Calculated properties

Compound; Symmetry; System; experiment; Functional; Remark; Result
indium aluminum antimonide InAl2Sb3; P3m1; -; -; DFT (PBEsol); -; mean atomic volume 30.7 Å³ per atom
Ho2Co3Ga9 intermetallic; Cmcm; -; -; DFT (PBE); -; formation enthalpy -0.48 eV/atom
RhCuAl2 intermetallic; P4/mmm; -; -; DFT (PBEsol); -; "C13 142.6 GPa; C33 203.9 GPa; C44 110.9 GPa; isotropic Poisson ratio (VRH) 0.309; v_L (polycrystal) 6.123 km/s; transverse acoustic velocity v_T in polycrystalline form 3.220 km/s"
rock-salt InP; Fm-3m; -; -; r2SCAN meta-GGA; -; C44 33.02 GPa
IrCu; P-6m2; -; -; DFT (PBE); -; "electronic DOS in a window of about ±0.2 eV centered on the Fermi energy 1.173 states/eV per atom; mean carrier speed at the Fermi energy 3.010 10⁵ m/s; Voigt–Reuss–Hill shear modulus 87.57 GPa; Young's modulus (Voigt–Reuss–Hill average) 233.5 GPa; C11 424.8 GPa; C12 191.9 GPa"
Li2NbAsO6; R3; -; -; DFT (PBE); -; electron effective mass 1.08 m_0
rutile-type magnesium difluoride; -; -; band gap = 12.4 eV (reflectance); DFT (PBE); -; computed band gap 6.84 eV
HfGeSi4N8; I-4; -3% biaxial strain in the (001) plane; -; PET-MAD-S 1.6 (machine-learned potential); -; mean atomic volume 10.5 Å³ per atom
scandium orthotantalate (ScTaO4); C2/c; -; -; MACE-MPA-0 (machine-learned potential); -; energy per atom referenced to the P-4m2 structure -91.10 meV atom⁻¹
chromium diselenide (CrSe2); P-3m1; +3% biaxial strain parallel to (0001), zero out-of-plane strain; -; vdW-DF-cx; -; net spin moment 0.75 μ_B/atom
titanium manganese boride TiMnB; Fmmm; -; -; PET-OMat-S (machine-learned potential); -; formation enthalpy -0.46 eV/atom
gold indium selenide AuInSe2; I4/mcm; in the unit cell of TlInSe2; -; SCAN; doubtful; electronic DOS in a window of about ±0.2 eV centered on the Fermi energy 0.185 states/eV per atom
hafnium titanate (HfTiO4); I-4m2; -2.4% biaxial strain parallel to (001), zero out-of-plane strain; -; MACE-MPA-0 (machine-learned potential); -; lowest optical-branch frequency at the BZ center (negative for an imaginary mode) 42.98 cm-1
Co2NiAl4; Cm; -; -; DFT-LDA; -; net spin moment 0.03 μ_B/atom
titania (TiO2); Fd-3m; -; TiO2 (anatase, I41/amd): electron mass = 1 m_e (single crystal); LAK; -; electron effective mass 1.02 m_0
MgCoNi2C; P4/mmm; +4.5% shear strain between [100] and [001]; -; DFT (PBEsol); -; "nearest-neighbor distance averaged over all atoms 2.010 Å; shortest C–X distance (X in the first shell) 1.839 Å; distance from C to its farthest first-shell neighbor 1.897 Å"
hexagonal lutetium(III) oxide; -; -; Lu2O3 (cubic, Ia-3): band gap = 5.8 eV; HSE06@PBE; -; computed band gap 5.77 eV
NiAuIn2; P2/m; -0.75% biaxial strain in the (100) plane; -; DFT (PBEsol); -; "electronic DOS in a window of about ±0.4 eV centered on the Fermi energy 0.385 states/eV per atom; average of the two in-plane principal stresses (tension taken as positive) -0.812 GPa"
zirconium tantalum nitride Zr2Ta3N5; R-3m; -; -; DFT (PBE); -; mean atomic volume 11.3 Å³ per atom
InB3N4; Imm2; -; -; PBE+D3(BJ); -; lowest optical-branch frequency at the BZ center (negative for an imaginary mode) -299.8 cm-1
In5Sb4As; R3m; uniaxially strained by +1.5% along [0001]; -; PET-OMat-S (machine-learned potential); -; "energy relative to the unstrained structure 1.540 meV atom⁻¹; uniaxial stress (+ tensile, − compressive) 0.978 GPa"
lanthanum iron aluminum oxide La3FeAl2O9; P4/mmm; -; -; DFT-LDA; doubtful: the k-mesh, or the interpolation on it, may be too coarse; maximum local spin moment 2.314 μ_B
WMoTe4; -; sheet; -; DFT-LDA; -; conduction band minimum below the vacuum level 3.92 eV
BiTeCl; -; sheet; -; rSCAN; -; computed band gap 2.13 eV